hybrid DFT (HSE06) gives trigonal Cd2HgZnTe4 [P3m1] (+2.25% [0001]/[11-20] shear strain) (remark: without LO-TO splitting) a highest optical phonon frequency at Γ of 177 cm-1.
GW (G₀W₀@HSE06) predicts that triclinic KB3S5 [P1] (uniaxial [010] strain of +2.4%, laterally clamped) has a calculated energy band gap of 4.76 eV.
mBEEF predicts that monoclinic AgSO3 [P2_1/m] has a calculated energy band gap of 1.64 eV.
DFT (r2SCAN) predicts that cubic Mn3Sn [Pm-3m] (remark: not the ground state) has a volume per atom of 16.6 A^3/atom. Experiment gives Mn3Sn (P63/mmc) a volume of 15.77 Å³/atom (diffraction).